Calculated properties

| formula | space group | method | result | observed |
|---|---|---|---|---|
| Ca2TiRuO6 | Fm-3m, No. 225 | r2SCAN | magnetization M 0.20 Bohr magnetons per atom | - |
| ε-FeSi | P213 | HSE06 | calculated minimum direct band gap 1.525 eV | smallest direct gap 0.07 eV (cubic FeSi (B20), single crystal, 7 K, spectroscopic ellipsometry) |